Simulation summary

CaPb2Br6 (space group R-3m, no. 166)
functional: rVV10
atomic volume: 34.4 Å^3/atom

CaPt2ZnGe (space group P4/nmm)
functional: PBEsol
atomic volume: 18.1 Å^3/atom

Sc2AlNbO7 (space group C2/m, no. 12), ordered, space group C2/m, 0% unlike pairs
functional: optPBE-vdW
atomic volume: 13.6 Å^3/atom

ZrMo2O8 (space group P-3m1)
functional: SCAN+rVV10
atomic volume: 15.8 Å^3/atom
observed: ZrMo2O8 (C2/c): volume 13.00 Å³/atom (diffraction)

Si3C2Sn (space group P3m1, no. 156), (0001) in-plane biaxial strain of +0.75%
functional: r2SCAN+D3(BJ)-ATM+SOC
atomic volume: 15.3 Å^3/atom

C3H6CrN2O6 (space group P2_1/m, no. 11), at 1 GPa
functional: LDA
atomic volume: 9.0 Å^3/atom

C6H12S2 (space group P-1)
functional: r2SCAN+D3(BJ)-ATM
atomic volume: 10.0 Å^3/atom

L10 AuCu, (100) in-plane biaxial strain of -3%
functional: PBEsol
atomic volume: 14.1 Å^3/atom
observed: unstrained AuCu (P4/mmm): volume 14.39 Å³/atom (diffraction)

CdSbTe2Cl (space group C2/m)
functional: SOGGA
atomic volume: 29.7 Å^3/atom

C12H4F4Cl2O2 (space group P-1)
functional: rVV10
atomic volume: 12.3 Å^3/atom

Li2AgF3 (space group P-3m1, no. 164)
functional: PBEsol
atomic volume: 9.8 Å^3/atom

CsMg3ZnPAs2 (space group Pmm2, no. 25)
functional: GAM
atomic volume: 26.7 Å^3/atom

BaMg2Si2O7 (space group C2/c, no. 15), -1% uniaxial deformation along [100]
functional: rigid-ion Morse (force field)
atomic volume: 13.2 Å^3/atom
observed: unstrained BaMg2Si2O7 (C2/c): volume 13.19 Å³/atom (diffraction)

In2CS (space group P-4m2, no. 115)
functional: r2SCAN
atomic volume: 20.8 Å^3/atom

tetragonal BaTiO3, +1.2% uniaxial deformation along [110]
functional: LDA
atomic volume: 12.4 Å^3/atom
observed: unstrained BaTiO3 (P4mm): volume 12.86 Å³/atom (diffraction)

MgBe2Zn3Te6 (space group P3m1, no. 156)
functional: HSE06
atomic volume: 27.4 Å^3/atom

NiWO4 (space group P2/c), +3% uniaxial strain along [010]
functional: r2SCAN
atomic volume: 10.8 Å^3/atom
observed: unstrained NiWO4 (P2/c): volume 10.65 Å³/atom (diffraction)

simple cubic Si, (001) in-plane biaxial strain of +0.75%
functional: GFN1-xTB (tight binding)
atomic volume: 17.6 Å^3/atom
observed: unstrained Si (Fd-3m): volume 20.02 Å³/atom (298 K, diffraction)

Mg2BeCd3Te6 (space group P3m1, no. 156), (0001) in-plane biaxial strain of -1%
functional: r2SCAN
atomic volume: 32.3 Å^3/atom

CuNbO3 (space group C2/m, no. 12)
functional: MACE-MPA-0 (machine-learned potential)
atomic volume: 14.6 Å^3/atom
observed: volume 13.54 Å³/atom (diffraction)

PtRh4 (space group I4/m, no. 87)
functional: BLYP
atomic volume: 15.2 Å^3/atom

TiN2O6F2 (space group P-3m1)
functional: SevenNet-0+D3(BJ) (machine-learned potential)
atomic volume: 11.7 Å^3/atom

CoNi2Ga (space group P4/mmm, no. 123)
functional: LDA
atomic volume: 10.6 Å^3/atom

YAg4In (space group Cmmm, no. 65)
functional: r2SCAN
atomic volume: 20.9 Å^3/atom

C5FeO5 (space group C2/c, no. 15), at 1.5 GPa
functional: HSE06+D3
atomic volume: 14.2 Å^3/atom
observed: C5FeO5 (C2/c) at ambient pressure: volume 16.01 Å³/atom (diffraction)

rutile (TiO2)
functional: PBEsol
atomic volume: 10.4 Å^3/atom
observed: volume 10.39 Å³/atom (diffraction)

CsCrSe2 (space group R-3m, no. 166)
functional: LDA
atomic volume: 24.5 Å^3/atom

KSbF6 (space group Fm-3m, no. 225), +0.5% uniaxial deformation along [001]
functional: LDA
atomic volume: 21.2 Å^3/atom

Cd5Al2 (space group I4/mmm), at 2.5 GPa
functional: SevenNet-l3i5 (machine-learned potential)
atomic volume: 20.8 Å^3/atom

LaCuO3 (space group R-3c), +1% biaxial strain in the (0001) plane
functional: vdW-DF-cx
atomic volume: 11.6 Å^3/atom
observed: unstrained LaCuO3 (R-3c): volume 11.54 Å³/atom (diffraction)

Pb3STeSe (space group C2/m, no. 12)
functional: r2SCANh
atomic volume: 30.1 Å^3/atom

InAl2C (space group P6_3/mmc, no. 194), at 6 GPa
functional: optB88-vdW
atomic volume: 14.6 Å^3/atom